When AsGaInN (11-20) (space group R3m) (3.8 Å slab) is calculated with r²SCAN, the IP is 5.61 eV. When a Sb-on-Sn substitution in ordered Sn0.25Si0.75 (space group P3m1) (substituted fraction x = 1/9) is calculated with PBE0 (remark: doubtful), the total spin magnetic moment of the cell is 1 μ_B. We ran rev-vdW-DF2 on α-tungsten silicide (001) (11.7 Å slab) and found that its electron work function is 4.64 eV. Measurements on WSi2 (I4/mmm) find a work function of 4.62 eV. When N6NbW2Zr3 (space group Cm) is calculated with PBEsol, the formation energy from the elements is -1.12 eV/atom. We ran LDA on ordered TiSi0.5Ge0.5 (100) (space group C2/m) (6.5 Å slab) and found that its DOS near EF (about ±0.2 eV) is 0.698 states/eV per atom. When ordered Sn0.5Si0.5O2 (110) (space group C222_1) (10.2 Å slab) is calculated with PBEsol, the electron affinity (EA) is 5.90 eV. When a film, in (100) orientation, of NiPt2Te3 (≈8-Å-thick layer, indices in the ordered crystal's lattice basis) is calculated with WC, the DOS near EF (about ±0.2 eV) is 0.526 states/eV per atom. We ran PBEsol on a Zn-on-Mg substitution in a sheet of magnesium diiodide (substituted fraction x = 1/12) and found that its IP is 6.38 eV. We ran PBE on Cr5W2 (110) (space group C2/m) (4.0 Å slab) (remark: doubtful) and found that its electron work function is 4.04 eV. We ran PBEsol on ordered In0.5Ga0.5S (100) (space group Pmn2_1) (5.7 Å slab) and found that its IP is 5.61 eV. We ran PBE on a film, in (10-10) orientation, of PtTe (thickness ≈ 7 Å, Se substituted for the outermost Te) and found that its electron work function is 5.26 eV. We ran rev-vdW-DF2 on InN2Y (space group P4/mmm) (remark: doubtful: the pseudopotential, basis or grid may have caused an error) and found that its highest Γ-point phonon frequency of the simulation cell is 525.5 cm-1. We ran PBEsol on the (010) surface of SnGe2Te3 (space group Cm) (6.4 Å film) and found that its IP is 4.65 eV. When the (001) surface of AlN (space group Fm-3m) (6.1 Å film) is calculated with rSCAN, the calculated band gap is 3.70 eV. Experiment gives bulk AlN (P63mc) a band gap of 6.3 eV (direct). When N2RuZr (11-20) (space group R-3m) (4.9 Å slab) is calculated with rev-vdW-DF2, the electron work function is 4.35 eV. We ran rev-vdW-DF2 on a 2D form of ordered FeS0.5Se0.5 (space group P4mm) (3-layer stack) (remark: doubtful) and found that its cleaving energy is 0.41 J/m2. When ordered Mg0.5Zn0.5O (110) (space group P4/mmm) (6.4 Å slab) is calculated with LDA, the surface energy σ is 1.05 J/m2. When a film, in (001) orientation, of AuCuSn (approximately 13 Å in thickness, {001}-oriented with respect to the parent tetragonal axes) is calculated with PBE, the electron work function is 4.49 eV. We ran mBJ on AuGe4K3 (space group Pmmn) and found that its calculated band gap is 1.16 eV. When Mo2O12TeW (space group Imm2) is calculated with r²SCAN (remark: doubtful), the hole conductivity effective mass (directional harmonic mean) is 1.582 m_e. When a 2D form of stannous oxide (space group Pmn2_1) (1L nanosheet) is calculated with r²SCAN+rVV10, the calculated band gap is 2.87 eV. As measured, SnO (P4/nmm) has an optical gap of 4.2 eV (nanostructure, 1 layer, electron energy-loss onset). We ran revTPSS on milotaite (PdSbSe) (remark: doubtful: it includes the strain energy of another functional's geometry) and found that its formation energy from the elements is -0.40 eV/atom. We ran PBE+D3(BJ) on Bi4Sb4Se3S3Te6 (space group Pm) and found that its formation energy from the elements is -0.29 eV/atom. We ran PBE+D3 on tetragonal strontium disilicide (110) (6.3 Å slab) (remark: doubtful: it includes the strain energy of another functional's geometry) and found that its surface energy σ is 0.88 J/m2. When a 2D form of tolbachite (cupric chloride) (space group C2/m) (1L nanosheet) is calculated with SevenNet-0+D3(BJ) (machine-learned potential), the formation energy from the elements is -0.54 eV/atom. When a 2D form of ordered Hf0.75Zr0.25S1.25Se0.75 (space group Pm) (1L nanosheet) is calculated with r²SCAN+D3(BJ), the mean nearest-neighbor separation is 2.570 Å, the geometric thickness (center to center of the outermost atoms) is 3.248 Å, the lattice parameter a is 3.687 Å and the b-axis length is 12.75 Å. We ran PBE on NbSi4Ti (110) (space group F222) (8.4 Å slab) and found that its electron work function is 4.19 eV. We ran PET-OMat-S (machine-learned potential) on Zn2SnGeN4 (space group Pc) and found that its formation energy from the elements is -0.11 eV/atom. We ran SevenNet-l3i5 (machine-learned potential) on the (10-10) surface of wurtzite CdSe (space group P63mc) (11.2 Å film) and found that its surface energy σ is 0.24 J/m2. We ran PBE on HfS4Sn (space group Imma) (remark: doubtful) and found that its hole conductivity effective mass (directional harmonic mean) is 0.734 m_e. We ran PBEsol on α-molybdenum diboride (space group P6/mmm) and found that its DOS near EF (about ±0.4 eV) is 0.493 states/eV per atom. When a neutral O self-interstitial in ordered SrHf0.5Zr0.5O3 (space group C2/m) (30-atom cell, chemical potentials of the pure elements) is calculated with PBE (remark: doubtful: it includes the strain energy of another functional's geometry), the formation energy is 1.19 eV.